Simulation summary

* Cs3O4Re (space group I-42m, #121): DFT-PBEsol elastic constant C13 21.56 GPa, elastic constant C33 25.50 GPa, elastic constant C44 11.03 GPa, Poisson's ratio (Hill average) 0.329, longitudinal speed of sound in a polycrystal 2.744 km/s, transverse speed of sound in a polycrystal 1.386 km/s
* ordered Ge0.25Si0.75 (space group P3m1, #156): DFT (LDA) computed band gap 0.31 eV
* MgO8S2Sr (space group R-3, #148), +3% biaxial strain in the (0001) plane, other dimensions held: DFT-PBEsol (remark: without LO-TO splitting) highest zone-center phonon frequency 1139 cm-1
* GaY2 (space group I4/mmm, #139): MACE-MPA-0 (machine-learned potential) formation energy -0.40 eV/atom
* AlIrY (space group P-62m, #189): DFT-PBEsol bulk modulus 130 GPa
* Li2NaS7Se2 (space group Imm2, #44): DFT (r2SCAN) density 2.663 g/cm³, mean distance to the nearest neighbour 2.267 Å, lattice constant a 6.838 Å, lattice constant b 10.53 Å, lattice constant c 7.260 Å, mean distance from Se to its nearest neighbour 2.134 Å
* Sc3RuGa3Ge2 (space group P-62m): DFT (r2SCAN) phonon-limited resistivity at 300 K 53.7 μΩ cm
* RbLi2BiBrCl5 (space group P1): DFT (LDA) (remark: doubtful: it includes the strain energy of another functional's geometry) formation energy -1.66 eV/atom
* S2Te4Ti3 (space group P3m1, #156), at 6 GPa: rVV10 volume 22.4 Å³/atom
* BiIn4Sb2Se (space group I-42m, #121), +1% biaxial strain in the (100) plane: DFT-PBEsol (remark: without LO-TO splitting) highest zone-center phonon frequency 165 cm-1
* Y2ZnZr (space group P4mm, #99), on the lattice of Sc2ZrZn: DFT-PBEsol phonon-limited resistivity at 300 K 68.0 μΩ cm
* CaMgSi (space group F-43m, #216): HSE12s computed smallest direct gap 1.629 eV, hole mass (harmonic mean over directions) 0.903 m_e; vs experiment: CaMgSi (Pnma): band gap = 0.26 eV (photoemission)
* Na4Be4As3P (space group I4mm): AM05 mean electronic relative permittivity 8.177, long-wavelength refractive index (mean over directions) 2.860
* F6Rb2Zr (space group Fm-3m, #225): DFT-PBEsol lowest optical phonon at the zone centre (negative if imaginary) -60.72 cm⁻¹, mean electronic relative permittivity 2.087, long-wavelength refractive index (mean over directions) 1.445, birefringence (extraordinary less ordinary index) 0.000
* YPd7 (space group Fm-3m): DFT-PBEsol phonon-limited resistivity at 300 K 11.5 μΩ cm
* LaO2Y (space group R-3m, #166): PBEsol+U lowest optical phonon at the zone centre (negative if imaginary) 94.00 cm⁻¹
* CGe2Si2 (space group Cm, #8): PET-MAD-S 1.6 (machine-learned potential) bulk modulus 107 GPa
* B2Ga3P5 (space group Imm2, #44): DFT (r2SCAN) volume 16.5 Å³/atom
* CsLiRbSb (space group P2_1/m, #11): r2SCAN+D3(BJ)-ATM volume 40.4 Å³/atom
* Cd2InLiS2Se2 (space group Fmm2, #42): HSE12 computed band gap 2.59 eV
* As3Cd2KZn2 (space group R-3m, #166): DFT-PBEsol volume 23.8 Å³/atom
* FeIrP2Sr (space group I-4m2, #119): hybrid DFT (HSE06) computed band gap 0.00 eV
* IrRh2W (space group Cmcm, #63): DFT (r2SCAN) formation energy -0.32 eV/atom
* MgO6P2 (space group P-31m, #162): DFT-PBEsol (remark: without LO-TO splitting) highest zone-center phonon frequency 896 cm-1